First-principles data

Compound	Symmetry	Case	Functional	Remark	Result	experiment
BaZnF5	C2/c, monoclinic	-	HSE	-	V/N 17.9 Å^3/atom	-
LiSmS2	R-3m, rhombohedral	strained +2.25% in shear between [0001] and [11-20]	GGA-PBEsol	-	mean density of states in a window of roughly ±0.2 eV centred on EF 2.211 states/eV per atom; mean Fermi speed 0.549 10⁵ m/s; spin polarization near EF 100 %; maximum local spin moment 5.213 μB; E_strain 0.669 meV atom⁻¹; shear stress τ 0.471 GPa	-
V5Pd	Cmmm	-	HSE	without LO-TO splitting	top zone-centre optical mode 303 cm^-1	-
TaWSe3S	Pm, monoclinic	-0.75% (001) biaxial strain	rVV10	without LO-TO splitting	top zone-centre optical mode 347 cm^-1	-
Zr2TiAu	P4/mmm, tetragonal	-0.8% (100) biaxial strain	PET-OMat-S (machine-learned potential)	-	E_strain 1.467 meV atom⁻¹; direction-averaged in-plane stress σip (positive for tension) -1.465 GPa	-
Be2Zn4Se4STe	P1, triclinic	-	HSE	-	calculated minimum direct band gap 2.722 eV	-
CaRhAl4Si2	P4/mmm, tetragonal	-	PBEsol+DMFT	-	largest long-lived d-shell local moment in the paramagnetic state 0.022 μB; largest instantaneous d-shell moment m_inst 1.063 μB; quasi-particle mass in units of the bare band mass 1.005	-
MgAgAuGeS4	I-4, tetragonal	-	r²SCAN	-	direction-averaged hole mass mh (harmonic mean) 0.712 m_0; frequency of the highest optical mode at Γ in the computed cell 370.9 cm^-1	-
Na2CsNbO4	I-42m, tetragonal	-	r²SCAN	-	static dielectric constant κ 6.5	-
Sc2AlN3	C2/m	+0.75% shear strain between [010] and [100]	HSE	-	nearest-neighbor distance averaged over all atoms 2.107 Å; minimum distance from Al to its nearest neighbors 2.062 Å; longest Al–X distance (X = first-shell neighbor) 2.210 Å	-
LaB2C2	I4/mcm	-	PET-MAD-S 1.6 (machine-learned potential)	-	V/N 11.6 Å^3/atom	LaB2C2 (P4/mbm): volume 11.55 Å³/atom (diffraction)
Al5P2As2Bi	R3m, rhombohedral	-	PET-OMat-S (machine-learned potential)	-	bulk modulus B0 63 GPa	-
Mg2ScSn	P4/mmm, tetragonal	-	HISS	-	bulk modulus B0 62 GPa	-
LiHgBr3	C2/m, monoclinic	ε_biax = +1% in the (001) plane, all other strains zero	sX-LDA	-	calculated energy gap 2.73 eV	-
CaSnS2	P4/mmm, tetragonal	-3% (001) biaxial strain	B3LYP	-	E_strain 21.64 meV atom⁻¹; direction-averaged in-plane stress σip (positive for tension) -4.745 GPa	-
Mg5TiSn2	C222	on the lattice of Mg5TiAl2	MACE-MPA-0 (machine-learned potential)	without LO-TO splitting	top zone-centre optical mode 283 cm^-1	-
KPN2	Fd-3m	-	HSE	-	calculated energy gap 3.90 eV	-
VPt	Pm-3m, cubic	-	PBEsol+DMFT	-	largest long-lived d-shell local moment in the paramagnetic state 1.668 μB; largest instantaneous d-shell moment m_inst 2.420 μB; quasi-particle mass in units of the bare band mass 2.550	-
RbKAlF5	Pmmm	+1.5% shear strain between [010] and [100]	r²SCAN	-	frequency of the lowest Γ-point optical mode (negative values denote imaginary frequencies) 73.87 cm^-1; ε∞ (isotropic average) 1.838; directionally averaged long-wavelength refractive index 1.356	-
Sn5Si3	P-43m	-	SOGGA	-	calculated energy gap 0.00 eV	-
Sc2PbS4	R-3m, rhombohedral	-	DFT-LDA	-	V/N 23.6 Å^3/atom	Sc2PbS4 (Pnma): volume 21.40 Å³/atom (diffraction)
RhPtAl2	P4/mmm, tetragonal	-	DFT-LDA	-	V/N 13.5 Å^3/atom	-
Ta3WMo2	P4/mmm, tetragonal	-	PBEsol+DMFT	-	largest long-lived d-shell local moment in the paramagnetic state 0.087 μB; largest instantaneous d-shell moment m_inst 1.728 μB; quasi-particle mass in units of the bare band mass 1.041	-
AgAl7	Cmmm	on the lattice of CuAl7	r2SCAN+D3(BJ)+SOC	-	mean density of states in a window of roughly ±0.2 eV centred on EF 0.300 states/eV per atom	-